[hybrid DFT (HSE06)] Y2BiSbO6 (R3) (remark: doubtful): mean atomic volume = 17.8 Å3/atom
[rVV10] Ti2MoTe6 (C2/m, no. 12): mean atomic volume = 27.9 Å3/atom
[hybrid DFT (HSE06)] KTlO (C2/m, no. 12), ε_[100] = -0.8%, uniaxial: mean atomic volume = 23.8 Å3/atom [lab value: unstrained KTlO (C2/m): volume 23.41 Å³/atom (diffraction)]
[DFT (r2SCAN)] Ba2CuAgSb2 (P-6m2, no. 187), ε_[11-20] = +1%, uniaxial: mean atomic volume = 30.8 Å3/atom
[hybrid DFT (HSE06)] NbW2Pt2Al4 (C222, no. 21), pressure: 2 GPa: mean atomic volume = 15.3 Å3/atom
[DFT-PBEsol] Ge2Te5 (C2/m, no. 12): mean atomic volume = 29.9 Å3/atom
[PET-OMAD-S (machine-learned potential)] InBiSe2 (R3m, no. 160), R3m-type order, 55% pairs of dissimilar atoms: mean atomic volume = 27.5 Å3/atom
[MACE-MPA-0+D3(BJ) (machine-learned potential)] Mg8TiSi3O16 (Pm, no. 6): mean atomic volume = 10.7 Å3/atom
[HSE12] WCu8 (I4/mmm): mean atomic volume = 12.6 Å3/atom
[hybrid DFT (HSE06)] CdCN2 (R-3m, no. 166): mean atomic volume = 13.4 Å3/atom [lab value: volume 13.10 Å³/atom (diffraction)]
[MS-B86bl] LaCoGe3 (I4mm, no. 107): mean atomic volume = 18.3 Å3/atom [lab value: volume 18.67 Å³/atom (diffraction)]
[DFT (r2SCAN)] Hf2S (P63/mmc), -1.6% uniaxial strain along [1-100]: mean atomic volume = 19.2 Å3/atom
[DFT-PBEsol] NaCuSe (Cmme, no. 67): mean atomic volume = 24.3 Å3/atom [lab value: NaCuSe (P4/nmm): volume 19.11 Å³/atom (diffraction)]
[BEEF-vdW] Ti5CuAl4 (P4/mmm, no. 123): mean atomic volume = 15.8 Å3/atom
[DFT (r2SCAN)] ScAuSn (P63/mmc): mean atomic volume = 20.8 Å3/atom [lab value: ScAuSn (F-43m): volume 22.04 Å³/atom (diffraction)]
[AM05+U] NiZnC6N6 (Fm-3m, no. 225): mean atomic volume = 18.7 Å3/atom